formula & space group & system & measured & functional & remark & result \\
\hline
InAlPSb & Pmm2 & +1% biaxial strain in the (001) plane & - & HSE06 & - & theoretical smallest direct gap 0.748 eV \\
CaSc2Ge2 & #99 & lattice fixed to that of CaSc2Si2 & - & r2SCAN & - & theoretical smallest direct gap 0.772 eV \\
LuRe6Sn6 & #191 & under biaxial strain of +2.4% in the (0001) plane & - & PBEsol & - & lattice constant a 5.595 Å; lattice constant c 9.099 Å; density 13.49 g/cm³; mean distance to the nearest neighbour 2.819 Å; shortest distance from Lu to its first shell of neighbours 3.108 Å; longest distance from Lu to its first shell of neighbours 3.590 Å \\
ordered Ge0.5Sn0.5S & #99 & - & - & PBE & - & theoretical band gap 0.27 eV \\
ZrCo3B2 & #191 & - & volume 10.39 Å³/atom (diffraction) & PBE & - & volume 10.4 Å³/atom \\
CdZn3S4 & Pm & -1.6% biaxial strain in the (100) plane & - & Stillinger-Weber (force field) & - & volume 20.6 Å³/atom \\
VPF & #65 & - & - & PW91 & not the ground state & theoretical band gap 0.00 eV \\
ordered Ta0.25Nb0.75C & #65 & - & - & PET-MAD-S 1.6 (machine-learned potential) & - & volume 11.3 Å³/atom \\
WVO4 & #119 & initialized in the F222 phase & - & LAK & doubtful: it includes the strain energy of another functional's geometry & formation energy -2.45 eV/atom \\
La-123 (Ba2LaCu3O7) & - & under biaxial strain of -0.8% in the (001) plane & - & CHGNet 0.3.0 (machine-learned potential) & - & energy relative to the unstrained cell 1.110 meV/atom; mean in-plane stress, positive in tension -1.577 GPa \\
GaAlO3 & R32 & - & - & LDA & - & lowest optical phonon at the zone centre (negative if imaginary) 202.3 cm⁻¹; mean electronic relative permittivity 3.697; long-wavelength refractive index (mean over directions) 1.923; birefringence (extraordinary less ordinary index) -0.027 \\
TiPtSi & Pnma & -1.5% biaxial strain in the (001) plane & - & PBE & - & theoretical band gap 0.00 eV \\
BiSbTe3 & #156 & at 0.5 gigapascals & - & MACE-MPA-0+D3(BJ) (machine-learned potential) & - & volume 32.3 Å³/atom \\
CoNi4Si10 & #166 & uniaxial [0001] strain of -1% & - & PBEsol & - & mean transverse strain 0.227 % \\
Pd3HgCd3Sn & Pm & - & - & PBE & - & formation energy -0.25 eV/atom \\
Pb2Sc2Se5 & #156 & P3m1 ordering, 29% unlike pairs & - & WC & - & density of states within about 0.4 eV of the Fermi level 0.341 states/eV per atom \\
sphalerite-type CdTe & - & - & band gap 1.56 eV (bulk) & PBE+D3 & - & theoretical band gap 0.76 eV \\
PtZnGe2 & #164 & - & - & optB88-vdW & - & density of states within about 0.2 eV of the Fermi level 0.418 states/eV per atom; mean Fermi velocity 7.544 10⁵ m/s \\
FeCoMnNi & #47 & +2% axial strain along [100] at fixed cross-section & unstrained FeCoMnNi (fcc, Fm-3m): saturation moment per atom 0.19 μB (as-cast, not at 0 K) & revTPSS & - & magnetic moment 1.23 μB/atom \\
MnFe2Ni9 & #123 & under biaxial strain of -1.5% in the (110) plane & - & PBEsol & - & lattice constant a 3.490 Å; lattice constant c 10.32 Å; density 9.183 g/cm³; mean distance to the nearest neighbour 2.432 Å; shortest distance from Fe to its first shell of neighbours 2.430 Å; longest distance from Fe to its first shell of neighbours 2.500 Å \\
Ni5Pd3 & #139 & under biaxial strain of +0.5% in the (001) plane & - & PBE & - & density of states within about 0.2 eV of the Fermi level 1.666 states/eV per atom; spin polarisation near the Fermi level -80.66 %; largest spin moment on one atom 0.854 μB; energy relative to the unstrained cell 0.340 meV/atom; mean in-plane stress, positive in tension 1.083 GPa \\
InAs & #194 & at 4 gigapascals & InAs (cubic -43m, F-43m) at ambient pressure: density 5672 kg/m³, or 5.672 g/cm³ & PBEsol & - & lattice constant a 3.876 Å; lattice constant c 6.700 Å; density 7.228 g/cm³; mean distance to the nearest neighbour 2.795 Å; mean distance from the In site to its 6 nearest neighbours 2.795 Å \\
BaCa2P2 & #36 & - & - & PBE & - & formation energy -1.09 eV/atom \\
MgZn5O6 & #146 & under biaxial strain of -1% in the (0001) plane & - & PBE & - & electron effective mass 0.19 m_e \\
TaS2 & - & freestanding sheet & - & revPBE & - & density of states within about 0.2 eV of the Fermi level 0.758 states/eV per atom \\
Pb6S5Se & #164 & under biaxial strain of -2.4% in the (0001) plane & - & RPBE & - & theoretical band gap 0.22 eV \\
In2AlN3 & #156 & - & - & PBE & - & lattice constant a 3.417 Å; lattice constant c 16.80 Å; density 5.840 g/cm³; mean distance to the nearest neighbour 2.034 Å; shortest distance from Al to its first shell of neighbours 1.883 Å; longest distance from Al to its first shell of neighbours 2.042 Å \\
Ba2AuAlCl8 & #99 & - & - & PBE+D3(BJ) & - & density of states within about 0.4 eV of the Fermi level 0.098 states/eV per atom \\
Li4TaCo3O8 & #166 & uniaxial [0001] strain of -1.5% & - & RPBE & - & magnetic moment 0.62 μB/atom \\
Ag & #225 & - & volume 17.05 Å³/atom (293 K, diffraction) & PBE+D2 & - & volume 17.4 Å³/atom \\
ZnTi2P2Cl2 & Cm & - & - & PET-OMat-S (machine-learned potential) & - & shear modulus (Hill average) 17.90 GPa; Young's modulus (Hill average) 46.72 GPa; Poisson's ratio (Hill average) 0.305; longitudinal speed of sound in a polycrystal 4.312 km/s; transverse speed of sound in a polycrystal 2.284 km/s; elastic Debye temperature 278.5 K \\
NbWTiS6 & - & freestanding sheet & - & PBE & - & density of states within about 0.2 eV of the Fermi level 0.481 states/eV per atom \\